AuAg3Se2 (R32), uniaxially strained by +1% along [11-20]
functional: HSE
theoretical band gap: 0.62 eV
measured: unstrained AuAg3Se2 (I4132): band gap = 0.9 eV (powder, diffuse reflectance)

Zr5Si (R32), cell parameters taken from Ti5Si
functional: LDA+SOC
theoretical band gap: 0.00 eV

Ga2BaSe4 (I4/m)
functional: GGA-PBEsol
theoretical band gap: 1.96 eV

NiSe2 (P-3m1), +2.4% biaxial (0001) strain at constant perpendicular cell length
functional: HSE06+D3(BJ)
theoretical band gap: 0.00 eV

TaLu2ScO7 (Cmcm)
functional: HSE
theoretical band gap: 4.68 eV

Ga3GdO6 (R3), uniaxially strained by -2.4% along [0001]
functional: RS-DDH
theoretical band gap: 4.96 eV

Ga3BN4 (P-43m)
functional: HSE
theoretical band gap: 3.85 eV

BaB2SnO6 (R-3)
functional: HSE
theoretical band gap: 5.74 eV

Pd2Pt (Cmcm)
functional: WC
theoretical band gap: 0.00 eV

RbNa2PS4 (I-42m)
functional: r²SCAN+SOC
theoretical band gap: 3.03 eV

GaZnNi (Amm2)
functional: GGA-PBEsol
theoretical band gap: 0.00 eV

orthorhombic B19 NiTi
functional: HSE
theoretical band gap: 0.00 eV
measured: NiTi (austenite, Pm-3m): band gap = 0 eV (metallic, no gap)

Sn2In2Te5 (P-3m1)
functional: LDA
theoretical band gap: 0.00 eV

ZrKCs2OF5 (I4mm)
functional: evGW0@PBEsol
theoretical band gap: 7.83 eV

Al2Au2Y (I4/mmm)
functional: GGA-PBEsol
theoretical band gap: 0.00 eV

YInO3 (Pnma), at 4.5 GPa
functional: GGA-PBEsol
theoretical band gap: 2.94 eV
measured: YInO3 (P63cm) at ambient pressure: band gap = 3.8 eV (powder, diffuse reflectance edge)

Pt3Mg (Fmmm)
functional: HSE
theoretical band gap: 0.00 eV

ordered Ba0.5Sr0.5SnN2 (I-4)
functional: PBEsol+D3(BJ)-ATM
theoretical band gap: 1.29 eV

Ta2VMo2 (R-3m)
functional: r²SCAN
theoretical band gap: 0.00 eV

BaCu2GeS3Se (P1), +2% biaxial strain in the (100) plane
functional: r²SCAN0
theoretical band gap: 2.94 eV

ordered W0.8Mo0.2C (P-6m2)
functional: rVV10
theoretical band gap: 0.00 eV

Ta2Sr2O7 (Cmcm)
functional: evGW0@r²SCAN
theoretical band gap: 5.04 eV
measured: band gap = 4.6 eV (powder)

Ga2PdS4 (C2/m)
functional: MN12-SX
theoretical band gap: 0.00 eV

RhTiGe (P-62m)
functional: HSE12+SOC
theoretical band gap: 0.00 eV

NiFeP (P-62m)
functional: SCAN+rVV10
theoretical band gap: 0.00 eV

VNiAs (P-62m)
functional: HSE
theoretical band gap: 0.00 eV

InSiTe3 (P-31m), -2.4% uniaxial strain along [1-100]
functional: optB88-vdW
theoretical band gap: 0.37 eV

ordered Al0.5Ga1.5STe2 (P1)
functional: HSE
theoretical band gap: 2.47 eV

ZrV4W (F-43m), at 3 GPa
functional: HISS
theoretical band gap: 0.00 eV

ordered K0.5Li0.5BeSb (P-3m1), cell parameters taken from KLiBe2As2
functional: mBEEF
theoretical band gap: 0.00 eV

AuRbO2 (C2/m), cell parameters taken from KAuO2
functional: GGA-PBEsol
theoretical band gap: 1.22 eV

Mn2SrBa2O8 (R-3m), +0.75% biaxial strain parallel to (0001)
functional: HSE12
theoretical band gap: 4.04 eV